## CoRuY₂ [Fm3̄m, no. 225], (110)-oriented surface, film thickness 7.1 Å
DFT (r2SCAN) results
magnetic moment per atom: 0.40 μB per atom

## InAu2Sb [P-6m2], (11-20) surface, 6.5 Å film
sX-LDA results
remark: doubtful
mean density of states in a window of roughly ±0.2 eV centred on EF: 0.502 states/eV per atom

## Ga₂YLa [P4/mmm, no. 123], Cd substituting for Ga (Cd(Ga)), on 1 of 16 sublattice sites
DFT (PBEsol) results
mean density of states in a window of roughly ±0.4 eV centred on EF: 0.608 states/eV per atom

## Bi₆Ca₄O₁₃ [Pm, no. 6], Ba substituting for Ca (Ba(Ca)), on 1 of 8 sublattice sites
evGW0@r2SCAN results
calculated maximum gap around the Fermi energy: 3.304 eV
calculated energy separation between the highest filled and lowest empty states: 3.304 eV
experiment: undoped Bi6Ca4O13 (Amm2): band gap 2.82 eV (powder, diffuse reflectance)

## Zr₂ScP [Cmcm, no. 63]
PET-MAD-S 1.6 (machine-learned potential) results
Voigt–Reuss–Hill shear modulus: 53.83 GPa
aggregate Young's modulus Y (VRH): 133.8 GPa
isotropic Poisson ratio (VRH): 0.243
isotropic aggregate VP: 5.447 km/s
aggregate shear-wave velocity VS: 3.173 km/s
Debye temperature (elastic): 385.7 K

## ZnNi₄Ti₃ [C2/m, no. 12]
DFT (PBEsol) results
mean density of states in a window of roughly ±0.4 eV centred on EF: 0.972 states/eV per atom

## Pt₇Rh₂ [P3̄1m, no. 162], (101̄0)-oriented surface, film thickness 16.5 Å
PET-MAD-S 1.6 (machine-learned potential) results
surface energy γ: 2.16 J/m2

## AlSc₂YN₄ [Cmmm, no. 65]
LMBJ results
calculated maximum gap around the Fermi energy: 1.187 eV
calculated energy separation between the highest filled and lowest empty states: 1.187 eV

## V₃WTa₂C₆ [P1̄, no. 2]
DFT (r2SCAN) results
mean density of states in a window of roughly ±0.4 eV centred on EF: 0.459 states/eV per atom

## In₃Ag₈ [C2/m, no. 12]
r2SCAN+D3(BJ)-ATM+SOC results
calculated electronic band gap: 0.00 eV

## CuPdRhTi [Pmmm, no. 47], neutral Pd-on-Ti antisite defect (Pd(Ti)), 32-atom supercell
DFT (PBEsol) results
mean density of states in a window of roughly ±0.4 eV centred on EF: 0.395 states/eV per atom

## ZrSnS2Se2 [Pmn21], sheet, 2 layers
r2SCAN+D3(BJ) results
calculated electronic band gap: 0.35 eV